HgMg3Te4 in Amm2, -2% uniaxial strain along [001] | DFT-r2SCAN | longest center-to-vertex distance in the Hg coordination polyhedron: 2.851 Å | mean lateral strain ε_lat: 0.802 %
ordered Si0.5Ge0.125Sn0.375 in No. 160 | PET-OMAD-S (machine-learned potential) | formation energy per atom: 0.15 eV/atom
Ti2NiAl3 in R-3m, on the lattice of Ti2PdAl3 | DFT-r2SCAN | lowest ω_opt(Γ) (< 0 if imaginary): 111.8 1/cm
HfZrCdAg in No. 99 | DFT-PBEsol | lowest ω_opt(Γ) (< 0 if imaginary): 88.84 1/cm | phonon-limited basal-plane resistivity at room temperature: 20.82 μΩ·cm | phonon-limited electrical resistivity ρ_c at room temperature: 17.80 μΩ·cm | electron-phonon coupling parameter: 0.277 | electron mean free path λ (300 K): 10.16 nm
GaTaO4 (gallium orthotantalate) in No. 12 | r2SCAN+D3(BJ) (remark: doubtful: it includes the strain energy of another functional's geometry) | formation energy per atom: -2.69 eV/atom
HfPtCuIn in No. 216 | DFT (LDA) | electronic density of states near the Fermi level (within about 0.2 eV): 0.359 states/eV per atom | average Fermi velocity: 4.703 10⁵ m/s
Hf3MoN in Pm-3m | rSCAN | electronic density of states near the Fermi level (within about 0.2 eV): 0.488 states/eV per atom
GaAsS4 in No. 82 | DFT-r2SCAN | crystal density: 3.129 g/cm³ | mean NN distance: 2.198 Å | lattice constant a: 5.653 Å | lattice parameter c: 9.062 Å
SnTe2 (tin ditelluride) in No. 164 | DFT-PBEsol | electronic density of states near the Fermi level (within about 0.2 eV): 0.633 states/eV per atom | average Fermi velocity: 8.560 10⁵ m/s
SiSe2 (silicon(IV) selenide) in No. 72, in the unit cell of SiS2 | HSE06+D3(BJ) | computed minimum direct band gap: 2.663 eV
V2Zn2C in No. 166 | rMS-RPBEl | formation energy per atom: -0.27 eV/atom
PtO2 in P63mc, -1% biaxial strain in the (0001) plane | rev-vdW-DF2 | computed E_gap: 1.36 eV [expt.: PtO2 (P-3m1): band gap = 1.8 eV (nanostructure, quoted from Jin et al.)]
hexagonal vanadium diboride | PBEsol+DMFT | largest long-lived d-shell local moment in the paramagnetic state: 0.134 μB | largest equal-time local magnetic moment of any d shell: 1.761 μB | mass enhancement m*/m: 1.187
Ta2Si (ditantalum silicide) in No. 129 | DFT-r2SCAN | average volume per atom: 16.4 Å^3/atom
RbCu3O2 in No. 164 | DFT-r2SCAN | average volume per atom: 19.4 Å^3/atom
Zr3BN in R-3 | DFT-HSE06 | electronic density of states near the Fermi level (within about 0.2 eV): 0.497 states/eV per atom
Cu2ZnGeTe4 in I-4, -0.5% biaxial strain in the (001) plane | r2SCAN+D3(BJ)-ATM+SOC | strain energy E_s: 0.312 meV atom⁻¹ | average in-plane stress (tensile positive): -0.375 GPa
KAuI2 (potassium diiodoaurate(I)) in No. 194 | r2SCAN0 | computed E_gap: 5.06 eV
omega-phase titanium, -0.75% uniaxial deformation along [0001] | HSEsol | average volume per atom: 16.4 Å^3/atom [expt.: unstrained Ti (P63/mmc): volume = 17.66 Å³/atom (diffraction)]
In3GaSbAs3 in No. 160 | DFT-r2SCAN (remark: without LO-TO splitting) | highest-frequency Γ mode without LO–TO splitting: 248 1/cm
La3Zr2N4 in No. 164 | DFT-PBEsol | average volume per atom: 16.8 Å^3/atom
Nb5Zn in No. 189 | DFT-r2SCAN | average volume per atom: 17.8 Å^3/atom
Ba2CaSnSe3S in No. 6 | PET-MAD-S 1.6 (machine-learned potential) | average volume per atom: 30.7 Å^3/atom
CdZn7Se2Te6 in No. 25, biaxial ε_∥ = -0.8%, (010) plane | GLLB-SC | computed E_gap: 1.60 eV